Calculated properties

SnGe10Si (Pm) by DFT (r2SCAN) → E_form 0.0 eV atom⁻¹
Bi4Se3 (R-3m) by DFT (r2SCAN) → K_0 29 GPa
FeNi (R-3m) by DFT (r2SCAN) → net magnetic moment μ 1.8 μB per atom [experimental value: FeNi (alloy, Fm-3m): saturation moment per atom = 1.64 μB (magnetic induction)]
NbTa2C3 (I4/mmm) by PET-OMAD-S (machine-learned potential) → volume 11 Å3/atom
aluminum (Al) by revPBE → volume 17 Å3/atom [experimental value: volume = 16.60 Å³/atom (diffraction)]
Hf2TiS3Se3, sheet by DFT-LDA → electron affinity χ 5.5 eV
Sr2ZrNbO6 (P4/mmm) by DFT-LDA → E_form -3.5 eV atom⁻¹
Ni2CoFeB2 (Fmm2) by DFT (PBE) → average DOS within approximately ±0.2 eV of the Fermi level 0.928 states/eV per atom, spin polarization ratio near the Fermi energy -36.00 %, maximum atom-resolved spin moment 1.834 Bohr magnetons
AgNaSe (P4/nmm), +1.5% biaxial strain in the (001) plane by DFT-LDA (remark: without LO-TO splitting) → highest phonon wavenumber at q = 0 (without LO–TO splitting) 182 1/cm
In2Ga2Se3Te (P3m1) by HSE06@PBE → calculated min. direct gap 0.823 eV
ordered GaSe0.5S0.5 (P-6m2) by r2SCAN+rVV10 → calculated electronic band gap 1.6 eV
L12 Zn3Mn (Pm-3m), spins alternating (110) planes by DFT (PBE) → mass per unit volume 7.494 g/cm3, mean nearest-neighbour distance 2.693 Å
Ti4C3N (Pm-3m) by DFT (PBEsol) → E_form -1.2 eV atom⁻¹
SnCdRh2 (Fm-3m) by vdW-DF2 → average DOS within approximately ±0.2 eV of the Fermi level 0.712 states/eV per atom, Fermi-surface average of v_F 3.537 10⁵ m/s
hcp zinc (P63/mmc) by DFT (PBE) → lattice parameter a 2.633 Å, unit-cell parameter c 5.115 Å, mass per unit volume 7.072 g/cm3, mean nearest-neighbour distance 2.633 Å, d_min(Zn–first shell) 2.633 Å, maximum distance from Zn to its first-shell neighbors 2.975 Å [experimental value: a = 2.66, c = 4.937 Å (hcp), density = 7.14 g/cm³ (distorted hcp, 298 K)]
Ir3CrSi4 (R3) by PET-OMat-S (machine-learned potential) → E_form -0.5 eV atom⁻¹
alpha-lead(II) oxide, -0.5% biaxial strain in the (001) plane by DFT-LDA → calculated electronic band gap 0.9 eV [experimental value: unstrained PbO (tetragonal alpha-PbO (litharge), P4/nmm): band gap = 1.8 eV (single crystal, reflectivity)]
ScSbSe3 (R3m) by PET-OMAD-S (machine-learned potential) (remark: without LO-TO splitting) → highest phonon wavenumber at q = 0 (without LO–TO splitting) 264 1/cm
ordered W0.5Mo0.5S0.75Se1.25 (P3m1) by GLLB-SC → calculated min. direct gap 1.330 eV
MoW2N3 (R3), +0.8% biaxial strain in the (0001) plane by PET-MAD-S 1.6 (machine-learned potential) → volume 12 Å3/atom
frankdicksonite (barium fluoride), +0.8% uniaxial strain along [111] by DFT (PBE) → mass per unit volume 4.781 g/cm3, maximum distance from Ba to its first-shell neighbors 2.717 Å, avg. transverse strain ε_T -0.245 % [experimental value: unstrained BaF2 (CaF2 type, Fm-3m): density = 4.893 g/cm³]
PtSnZr2Se8, atomically thin sheet, -1.6% uniaxial strain along a shortest lattice vector by PET-OMat-S (machine-learned potential) → E(ε) − E(0) 1.490 meV/atom, uniaxial membrane stress (negative in compression) -0.712 N/m
Al5Cu2Ni3 (P4/mmm), -3% uniaxial strain along [110] by DFT (PBE) → uniaxial stress (+ tensile, − compressive) -5.561 GPa
Ga5PAs4 (R3m), +1.5% biaxial strain in the (0001) plane, other dimensions held by DFT (PBEsol) → hole eff. mass (directional harmonic avg.) 0.081 mₑ, E(ε) − E(0) 5.075 meV/atom, average in-plane stress (tensile positive) 2.538 GPa